Calculated properties

Ge6SnSe8 (R-3, #148) by hybrid DFT (HSE06) => calculated band gap 0.87 eV
CoRh7 (Fm-3m, #225) by hybrid DFT (HSE06) (remark: not the ground state) => calculated band gap 0.00 eV
CdPb5Se3S3 (P4/mmm, #123) by hybrid DFT (HSE06) => calculated band gap 0.77 eV
AlMn2B2 MAB phase, +1.2% (100) biaxial strain by HISS => calculated band gap 0.00 eV [expt.: unstrained AlMn2B2 (Cmmm): band gap 0 eV (metallic, no gap)]
HgYCsSe3 (Cmcm, #63), [010] axis strained uniaxially by +0.75% by hybrid DFT (HSE06) => calculated band gap 2.36 eV [expt.: unstrained HgYCsSe3 (orthorhombic, Cmcm): band gap 2.54 eV (single crystal, (001) face, measured on (001) crystal face)]
Ir2FeIn (P4/mmm, #123), P4/mmm ordering, 33% unlike pairs by r²SCAN-L => calculated band gap 0.00 eV
HfBaSe3 (P6_3/mmc, #194) by WC => calculated band gap 0.00 eV
Fe4STe3 (P4mm, #99) by hybrid DFT (HSE06) => calculated band gap 0.00 eV